First-principles data

Q: What does r2SCAN give for Ta2VOs in Fm-3m?
A: The average volume per atom is 15.7 Å3/atom.

Task: estimate the r2SCAN+rVV10 result for Ba2AlSe4 in P21/c.
Answer: average volume per atom 30.3 Å3/atom

Task: estimate the r2SCAN result for Ag3Cu3P2S8 in P1.
Answer: average volume per atom 19.2 Å3/atom

Task: estimate the r2SCAN result for Pd8Ga2P in C2/m.
Answer: average volume per atom 14.8 Å3/atom

Q: What does r2SCANh give for Li2SrSnTe4 in I-42m?
A: The average volume per atom is 32.2 Å3/atom.

Q: What does r2SCAN give for CaZn2N2 in P-3m1?
A: The average volume per atom is 12.2 Å3/atom.

Task: estimate the r2SCAN result for CaInBr3 in Cmcm.
Answer: average volume per atom 32.8 Å3/atom

Task: estimate the r2SCAN result for LaNi9Si2 in I41/amd.
Answer: average volume per atom 12.3 Å3/atom

Task: estimate the r2SCAN result for TmAcO3 in Pnma.
Answer: average volume per atom 15.4 Å3/atom

Task: estimate the r2SCAN+rVV10 result for Ca3CuSi2 in Pnma.
Answer: average volume per atom 24.0 Å3/atom

Task: estimate the r2SCAN result for Zr3RhS in Cmcm.
Answer: average volume per atom 19.6 Å3/atom

Q: What does r2SCAN give for Tb4HgS2 in R-3m?
A: The average volume per atom is 25.2 Å3/atom.

Q: What does r2SCAN give for Pb2O3 in P21/c?
A: The average volume per atom is 15.7 Å3/atom.
Experiment gives Pb2O3 (P21/c) a volume of 15.28 Å³/atom (diffraction).

Task: estimate the r2SCAN+rVV10 result for Cu2HgIn2S5 in C2221.
Answer: average volume per atom 21.8 Å3/atom

Task: estimate the r2SCAN+rVV10 result for TiNbN2 in P4/mmm.
Answer: average volume per atom 10.1 Å3/atom

Q: What does r2SCAN give for PdSiSe3 in C2/m?
A: The average volume per atom is 25.6 Å3/atom.